Simulation summary

[r2SCAN+rVV10] Al2 As4 Hg1 Si1 in I-4: atomic volume = 23 Å3/atom
[r2SCAN+rVV10] Se2 Th1 in Pnma: atomic volume = 25 Å3/atom [experiment: volume 25.41 Å³/atom (diffraction)]
[r2SCAN+rVV10] As1 Bi1 in R3m: atomic volume = 28 Å3/atom
[r²SCAN] Ge1 O3 Pd1 in Pmma: atomic volume = 13 Å3/atom
[r2SCAN+rVV10] Ge1 I2 in P63/m: atomic volume = 55 Å3/atom [experiment: Ge1 I2 (P-6m2): volume 32.94 Å³/atom (diffraction)]
[r²SCAN] Mg1 O6 Ta2 in Pbcn: atomic volume = 11 Å3/atom [experiment: Mg1 O6 Ta2 (P42/mnm): volume 11.38 Å³/atom (diffraction)]
[r²SCAN] perovskite-type RbNbO3 in Amm2: atomic volume = 14 Å3/atom [experiment: volume 13.63 Å³/atom (300 K, diffraction)]
[HSE06] Ca1 F8 Gd4 Li3 Mg3 Na1 O16 Si4 in C2: atomic volume = 11 Å3/atom
[r2SCAN+rVV10] Al2 Hg3 Li2 Mg2 S9 in P1: atomic volume = 22 Å3/atom
[r2SCAN+rVV10] Cs2 Hg1 Se2 in Pbam: atomic volume = 40 Å3/atom [experiment: volume 39.83 Å³/atom (100 K, diffraction)]
[r²SCAN] K2 S3 Se1 Zn1 Zr1 in Cm: atomic volume = 24 Å3/atom
[r²SCAN] Ge1 Pt2 in I4/mmm: atomic volume = 17 Å3/atom